Simulation summary

[DFT (PBE)] InLi₂As (#194), at 2 GPa: N(E) within ~0.2 eV of E_F = 0.392 states/eV per atom
[AM05] Ni₂CoFe (#51): net magnetic moment μ = 1.36 μB/atom
[r2SCAN+D3(BJ)] AlBP2 (P-3m1): calculated VBM–CBM gap = 0.00 eV
[MACE-MPA-0 (machine-learned potential)] smithsonite (ZnCO3) (R-3c), +0.75% biaxial strain in the (0001) plane: atomic volume = 10.0 Å3/atom [lab value: unstrained ZnCO3 (R-3c): volume = 9.39 Å³/atom (diffraction)]
[DFT (PBEsol)] Cs2SiF6 (Fm-3m), at 5 GPa: unit-cell edge length a = 8.362 Å, density = 4.634 g/cc, average distance from each atom to its closest neighbor = 1.989 Å
[optB88-vdW] ZrHfO₄ (#115) (remark: without LO-TO splitting): top zone-centre optical mode = 648 cm^-1
[DFT (PBE)] Ga₂In₃P₄As (#160), -1.5% uniaxial strain along [0001]: unit-cell edge length a = 4.135 Å, lattice parameter c = 49.77 Å, density = 4.614 g/cc, average distance from each atom to its closest neighbor = 2.463 Å, min. As–1NN distance = 2.512 Å, distance from As to its farthest first-shell neighbor = 2.648 Å
[DFT (PBEsol)] InNi₂La₂ (#127): atomic volume = 21.5 Å3/atom
[DFT (PBE)] Ni₂CrHfB₂ (#189): unit-cell edge length a = 8.353 Å, lattice parameter c = 3.174 Å
[r2SCAN meta-GGA] hcp Ti, +1% uniaxial strain along [1-100]: softest optical mode frequency at q = 0 (negative if unstable) = 148.8 cm^-1
[r2SCAN meta-GGA] In₃P₂As (#156), -1% biaxial strain in the (0001) plane: strain energy = 2.380 meV per atom, mean biaxial stress (tension positive) = -1.437 GPa
[r2SCAN meta-GGA] Mg2Zn3Se2Te3 (R3m): atomic volume = 27.8 Å3/atom
[Tersoff (force field)] SiGe (#8), +3% uniaxial strain along [100]: atomic volume = 21.6 Å3/atom
[DFT (PBEsol)] RuLuB (#189), +2% biaxial strain in the (0001) plane: calculated VBM–CBM gap = 0.00 eV
[vdW-DF-C09] Zr5C2N3 (R-3m): N(E) within ~0.2 eV of E_F = 0.250 states/eV per atom
[PBE+D3(BJ)] ZrTe₂O₈ (#164): heat of formation = -1.43 eV per atom